Q: What does DFT (LDA) give for Mg2MoInO6 (R3, #146) (biaxial ε∥ = +2%, (0001) plane)?
A: The net moment is 0.1 μB per atom.

Q: What does DD-r2SCANH give for spinel nickel orthogermanate (pressure: 5 GPa)?
A: The net moment is 0.6 μB per atom.

Q: What does PET-OMAD-S (machine-learned potential) give for HfNb2MoAs4 (Pmm2, #25)?
A: The shear modulus (Hill average) is 89.55 GPa, the Young's modulus (Hill average) is 224.8 GPa, the Poisson's ratio (Hill average) is 0.255, the longitudinal speed of sound in a polycrystal is 5.458 km/s, the transverse speed of sound in a polycrystal is 3.128 km/s and the elastic Debye temperature is 400.5 K.

Q: What does DFT-PBEsol give for tetragonal strontium hafnium oxide (uniaxial strain ∥ [110]: -1.5%)?
A: The mean electron mass is 0.64 electron masses.

Q: What does DFT-r2SCAN give for Sr5V5O14 (P-3m1, #164)?
A: The largest spin moment on one atom is 2.170 μB.

Q: What does DFT-r2SCAN give for In4AlAs2Sb3 (Imm2, #44)?
A: The bulk modulus is 51 GPa.

Q: What does DFT-HSE06 give for Li5RuO4 (C2/m, #12)?
A: The largest spin moment on one atom is 2.356 μB.

Task: estimate the DFT-r2SCAN result for HfZrMo4O16 (C2, #5).
Answer: median energy of the optical transitions 7.013 eV

Task: estimate the MACE-MPA-0 (machine-learned potential) result for WMoRu5Ir (P1, #1).
Answer: energy relative to the Amm2 order 4.691 meV/atom

Q: What does DFT-PBEsol give for CaCuO2 (Cmmm, #65)?
A: The volume is 12 Å³ per atom.

Task: estimate the DFT-r2SCAN result for Mg5Se4Te (I4/mmm).
Answer: energy of formation -1.3 eV per atom

Q: What does DFT-PBEsol give for Ti2IrCo (R-3m, #166)?
A: The lattice constant a is 4.275 Å, the lattice constant c is 10.47 Å, the density is 10.42 g/cm³ and the mean distance to the nearest neighbour is 2.617 Å.

Q: What does r2SCANh give for RbLaS2 (P63/mmc) (on the lattice of RbYbS2)?
A: The calculated smallest direct gap is 3.095 eV.

Task: estimate the HSE06+D3(BJ) result for C4H3Cl2NS (P21/c, #14) (pressure: 1.5 GPa).
Answer: volume 13 Å³ per atom
Experiment gives C4H3Cl2NS (P21/c) at ambient pressure a volume of 15.05 Å³/atom (293 K, diffraction).

Q: What does r2SCAN+rVV10 give for Pt3SSe2Te3 (P3m1, #156)?
A: The volume is 23 Å³ per atom.

Task: estimate the DFT (LDA) result for FeBr3 (R-3) (at 1 GPa).
Answer: net moment 0.0 μB per atom

Q: What does rMS-RPBEl give for Fe3MnSi4 (R3, #146)?
A: The density of states within about 0.2 eV of the Fermi level is 0.736 states/eV per atom, the spin polarisation near the Fermi level is -1.13 % and the largest spin moment on one atom is 2.009 μB.

Q: What does r2SCAN+rVV10 give for tricopper silicide (Fm-3m, #225)?
A: The calculated band gap is 0.0 eV.

Q: What does DFT-HSE06 give for Ag3NbSeTe3 (Ima2)?
A: The energy of formation is -0.4 eV per atom.

Q: What does DFT-HSE06 give for Ag2SiTe3 (Cc, #9)?
A: The calculated smallest direct gap is 1.051 eV.

Task: estimate the HSE12s result for NbPd2 (Immm, #71) (pressure: 3 GPa).
Answer: calculated band gap 0.0 eV

Task: estimate the HSE06+D3(BJ) result for C6H18B3Cl6N3Ge3 (R3c, #161).
Answer: calculated smallest direct gap 6.175 eV, shear modulus (Hill average) 5.08 GPa, Young's modulus (Hill average) 12.98 GPa, elastic constant C11 20.50 GPa, elastic constant C12 7.80 GPa and elastic constant C13 5.11 GPa

Task: estimate the PBEsol+DMFT result for CoFe7 (Fm-3m, #225) (at the lattice parameters of CoCu7).
Answer: largest lasting moment of a d shell in the paramagnet 1.229 μB, largest instantaneous moment of a d shell 2.164 μB and mass enhancement of the quasiparticles 2.779

Q: What does r2SCAN+rVV10 give for MgCdSn2O4 (Pmm2, #25)?
A: The onset of strong absorption (10 per μm) is 1.560 eV, the reflectance at 589 nm is 26.08 %, the refractive index at 589 nm is 2.631, the extinction coefficient at 589 nm is 1.026, the refractive index at 193 nm is 1.661 and the extinction coefficient at 193 nm is 1.220.